When Al1 O4 Sb1 (space group Cmcm, #63) is calculated with PET-OMAD-S (machine-learned potential), the orientation-averaged phonon thermal conductivity at 300 K is 7.543 W m-1 K-1 and the directionally averaged lattice thermal conductivity at 300 K without isotope scattering is 7.564 W m-1 K-1.
We ran TM on A15 Mo3Sn and found that its average DOS within approximately ±0.2 eV of the Fermi level is 0.595 states/eV per atom.
We ran SevenNet-0 (machine-learned potential) on F10 Hg1 In2 Mg1 (space group P-1, #2) (remark: without LO-TO splitting) and found that its highest-frequency Γ mode without LO–TO splitting is 536 cm⁻¹.
When hexagonal Mn3Sn (space group P63/mmc) is calculated with DFT (LDA), the magnetization M is 1.01 μB/atom.
We ran PBEsol+U on TiSiO4 (space group I-4) (+2% biaxial strain in the (001) plane, other dimensions held) and found that its calculated min. direct gap is 4.265 eV.
We ran DFT (r2SCAN) on 4H-Ge (under biaxial strain of +1.2% in the (11-20) plane) and found that its strain-induced change in total energy is 3.459 meV atom⁻¹ and its average in-plane normal stress (+ tensile, − compressive) is 1.983 GPa.
We ran hybrid DFT (HSE06) on AlSc4Zr (space group P4/mmm) and found that its average DOS within approximately ±0.2 eV of the Fermi level is 0.905 states/eV per atom.
We ran DFT (r2SCAN) on As3 Ga6 N1 P2 (space group P3m1, #156) (remark: without LO-TO splitting) and found that its highest-frequency Γ mode without LO–TO splitting is 588 cm⁻¹.
When Pt2CuAl (space group P4/mmm) is calculated with PET-OMAD-S (machine-learned potential), the compression modulus is 199 GPa.
We ran DFT (r2SCAN) on rhombohedral KNbO3 (space group R3m, #160) (uniaxial strain ε = -1.5% along [1-100]) and found that its low-frequency dielectric constant is 83.2. Experimentally, unstrained KNbO3 (Amm2) has a static permittivity of 700 (293 K, approximate value).
We ran DFT (r2SCAN) on Co1 Cu2 In2 (space group P3m1, #156) (at the lattice parameters of CoAu2In2) (remark: doubtful) and found that its lowest zone-centre optic mode frequency (negative when imaginary) is 66.24 cm⁻¹.
We ran EAM (force field) on Pd1 Ta1 (space group P4/nmm, #129) (uniaxial strain ε = +0.8% along [100]) and found that its strain-induced change in total energy is 0.186 meV atom⁻¹ and its longitudinal stress in uniaxial tension (+) or compression (−) is 0.451 GPa.
When rock salt ZrN is calculated with revTPSS, the volume per atom is 12.0 Å³/atom. When it is measured, the volume is 11.99 Å³/atom (diffraction).
When Sc3GaAl2N6 (space group P-3m1) is calculated with LAK, the calculated min. direct gap is 2.603 eV.
When ZrTiMo2N2 (space group Pm) is calculated with r²SCAN-L, the average DOS within approximately ±0.2 eV of the Fermi level is 0.576 states/eV per atom.
We ran DFT (r2SCAN) on Cu3 K1 P2 Rb2 (space group R-3m, #166) and found that its lowest zone-centre optic mode frequency (negative when imaginary) is 55.55 cm⁻¹.
We ran hybrid DFT (HSE06) on Ga3Al2PAs4 (space group R3m) (-0.8% uniaxial strain along [11-20]) and found that its calculated min. direct gap is 1.930 eV, its strain-induced change in total energy is 0.566 meV atom⁻¹ and its longitudinal stress in uniaxial tension (+) or compression (−) is -1.012 GPa.
When MgAl2GeN4 (space group I-42m) (+1.5% biaxial strain in the (100) plane) is calculated with MN15, the calculated band-gap energy is 6.01 eV.
We ran Stillinger-Weber (force field) on ordered HgS0.5Te0.5 (space group R3m, #160) and found that its volume per atom is 29.0 Å³/atom.
When B2 Nb1 Re1 (space group Amm2, #38) is calculated with DFT-PBEsol, the compression modulus is 325 GPa.
When La4 S3 Sn1 (space group I4/mmm, #139) is calculated with hybrid DFT (HSE06), the calculated band-gap energy is 0.00 eV.
We ran DFT (r2SCAN) on C1 Ge8 Si1 (space group Imm2, #44) (under biaxial strain of -3.6% in the (001) plane) and found that its maximum first-shell C–neighbour separation r_max is 2.137 Å and its ε⊥ (normal to the (001) plane) is 2.521 %.
When C2 Mg1 O6 Pb1 (space group R-3, #148) is calculated with HISS, the lowest zone-centre optic mode frequency (negative when imaginary) is 87.44 cm⁻¹.
When TaWMo4 (space group Cmmm) is calculated with EAM (force field), the volume per atom is 16.0 Å³/atom.